DFT results

1. Na₂B₁₄P₂O₅N₁₄H₂ (P1̄): r2SCAN+rVV10 enthalpy of formation -1.5 eV atom⁻¹
2. NiLiO₂ (I4₁/amd): r2SCAN+U calculated energy gap 0.0 eV [observed: NiLiO2 (R-3m): band gap 0.4 eV (powder)]
3. Sc₄Ga₄Ti₇GeNb₄Sb₄O₄₈ (Cm): DFT-r2SCAN mean atomic volume 11 Å³ per atom
4. TiSrSiO₅ (C2/c): HSE06+D3 mean atomic volume 12 Å³ per atom